Hf3TiN4 (Cmmm)
functional: r²SCAN
shear modulus G: 174 GPa
modulus of elasticity in tension: 431 GPa

B4MnY (Pbam, orthorhombic)
functional: r²SCAN
shear modulus G: 193 GPa
modulus of elasticity in tension: 432 GPa

B6TaTi4 (Cmmm, orthorhombic)
functional: r²SCAN
shear modulus G: 219 GPa
modulus of elasticity in tension: 504 GPa

cubic MgO4Ti2
functional: GGA-PBEsol
shear modulus G: 57 GPa
modulus of elasticity in tension: 155 GPa

AlCCr2 MAX phase
functional: GGA-PBEsol
shear modulus G: 147 GPa
modulus of elasticity in tension: 355 GPa
measured: shear modulus 105 GPa (polycrystal, ultrasonic speeds of sound), Young's modulus 278 GPa (polycrystal, 298 K, hot-pressed at 1400 C for 1 h)

Al2SnTe (I-42d)
functional: r2SCAN+rVV10
shear modulus G: 26 GPa
modulus of elasticity in tension: 66 GPa

C3Ca3Cl2 (Cmcm, orthorhombic)
functional: r²SCAN
shear modulus G: 27 GPa
modulus of elasticity in tension: 71 GPa

F7RbSc2 (Cmmm, orthorhombic)
functional: r2SCAN+rVV10
shear modulus G: 44 GPa
modulus of elasticity in tension: 113 GPa

I6K2Te (P21/c, monoclinic)
functional: r2SCAN+rVV10
shear modulus G: 5 GPa
modulus of elasticity in tension: 14 GPa

BiO2Y2 (I4/mmm, tetragonal)
functional: r²SCAN
shear modulus G: 36 GPa
modulus of elasticity in tension: 93 GPa

Sr2Mg2P3 (C2/m)
functional: r²SCAN
shear modulus G: 39 GPa
modulus of elasticity in tension: 96 GPa

Li2VF6 (P42/mnm)
functional: r2SCAN+U
shear modulus G: 34 GPa
modulus of elasticity in tension: 85 GPa